First-principles data

Within HSE, LiO (dilithium peroxide) (space group P-6m2, hexagonal) is found to have a theoretical direct gap E<sub>g</sub>,dir of 4.725 eV. In the lab, LiO (P63/mmc) shows an optical gap of 3.0 eV (powder, 295 K, UV/Vis diffuse reflectance).
Within MS-PBEl, Zr substituting for Sc in LiSc2RuO6 (space group P21/c) (1 in 8) (remark: not the ground state) is found to have a net spin magnetization integrated over the cell of 11 Bohr magnetons and a maximum site-projected spin moment of 1.980 Bohr magnetons.
Within SOGGA, a germanium atom occupying a zinc lattice site in InGaZnO<sub>4</sub> (indium gallium zinc oxide) (space group R3m, rhombohedral) (sublattice concentration 1/4) is found to have a theoretical width of the largest electronic gap close to E<sub>F</sub> of 0.844 eV and a theoretical energy gap between occupied and unoccupied states of 0.211 eV. As measured, undoped InGaZnO4 (R-3m) has a band gap of 3.27 eV (powder, optical gap).
A sheet of Sn<sub>2</sub>ZrS<sub>2</sub>Se<sub>4</sub> (space group Cm, monoclinic) (1L nanosheet) was studied in HSE06+D3, where its theoretical VBM–CBM gap equals 1.2 eV.
ordered BaSr<sub>0.25</sub>Ca<sub>0.75</sub>Bi (space group I-42m, tetragonal) was studied in r²SCAN, where its cell volume per atom equals 40 Å³/atom.
Within r²SCAN, a neutral In interstitial in Mg7In (space group C2/m) (32-atom cell) is found to have a largest displacement of a host atom of 1.079 Å.
Within PET-OMat-S (machine-learned potential), Al substituting for Si (site 2 of 3) in GeSi7 (space group I-42m) (1 in 28) is found to have a ΔE<sub>sub</sub> of 0.7 eV.
SrSiBi<sub>2</sub>O<sub>8</sub> (space group P-3, trigonal) was studied in r²SCAN, where its E<sub>form</sub> equals -1.6 eV atom⁻¹.
Within mTASK, a neutral scandium-on-magnesium antisite defect in CrScMgS<sub>4</sub> (space group Imma, orthorhombic) (simulation box of 28 atoms) is found to have a net spin magnetization integrated over the cell of 13 Bohr magnetons and a maximum site-projected spin moment of 3.552 Bohr magnetons.
Within GGA-PBEsol, the (100) surface of SmNi4Sn2 (space group I4/mcm) (7.6 Å film) is found to have a surface energy of 1.5 J/m².
Co8PdPtNi4 (space group Pm) was studied in r²SCAN, where its E<sub>form</sub> equals 0.0 eV atom⁻¹.
Within PET-OMat-S (machine-learned potential), Co<sub>2</sub>IrVTa (space group Cmmm, orthorhombic) is found to have a cell volume per atom of 13 Å³/atom.
Neutral oxygen at an interstitial site in Pt<sub>4</sub>ThLaSi<sub>4</sub> (space group C2/m, monoclinic) (simulation box of 30 atoms) was studied in r²SCAN, where its average DOS within approximately ±0.4 eV of the Fermi level equals 0.426 states/eV per atom.
Sn substituting for W in WRh3 (space group P63/mmc) (16.7% Sn) was studied in DFT-LDA, where its average DOS within approximately ±0.4 eV of the Fermi level equals 0.715 states/eV per atom.
Within HLE17, ordered In<sub>0.5</sub>Al<sub>0.5</sub>S(110) surface (space group C2/m, monoclinic) (15.2 Å thick film) is found to have an IP of 6.4 eV.
A neutral aluminum-on-antimony antisite defect (site 5 of 6) in AlGa<sub>6</sub>AsSb<sub>6</sub> (space group R3m, rhombohedral) (42-atom supercell, elemental reference states) was studied in r²SCAN, where its E<sub>form</sub> equals 1.8 eV.
Ni<sub>6</sub>Pd<sub>2</sub>Fe(010) surface (space group C2/m, monoclinic) (5.3 Å thick film) was studied in r²SCAN, where its vacuum work function equals 4.7 eV.
Within MACE-MPA-0 (machine-learned potential), Hf<sub>4</sub>N<sub>5</sub> (space group I4/m, tetragonal) is found to have a B<sub>0</sub> of 200 GPa.
Within r²SCAN, a neutral aluminum-on-indium antisite defect in ordered In<sub>0.25</sub>Ga<sub>0.5</sub>Al<sub>0.25</sub>As (space group Pmm2, orthorhombic) (simulation box of 32 atoms) is found to have a mean radial displacement of the defect's first coordination shell (positive outward) of -0.136 Å and a largest displacement of a host atom of 0.143 Å.
The (110) surface of Cu4As (space group I4/m) (12.3 Å film) was studied in PET-MAD-S 1.6 (machine-learned potential), where its surface energy equals 1.5 J/m².
A titanium atom occupying a copper lattice site in stannite copper cadmium tin selenide (sublattice concentration 1/10) was studied in GGA-PBEsol (remark: doubtful), where its net spin magnetization integrated over the cell equals 0.235 Bohr magnetons and its maximum site-projected spin moment equals 0.080 Bohr magnetons.
A selenium atom occupying a phosphorus lattice site in a sheet of GeP (germanium monophosphide) (sublattice concentration 1/24) was studied in GGA-PBEsol (remark: doubtful), where its vacuum work function equals 4.4 eV.
NbOI3 (space group C2) was studied in GW (G₀W₀@r2SCAN), where its theoretical width of the largest electronic gap close to E<sub>F</sub> equals 2.117 eV and its theoretical energy gap between occupied and unoccupied states equals 2.117 eV.
A neutral vacant carbon site in Fe<sub>3</sub>TiC (space group Pm-3m, cubic) (35-atom supercell, elemental reference states) was studied in GGA-PBEsol, where its E<sub>form</sub> equals 0.9 eV.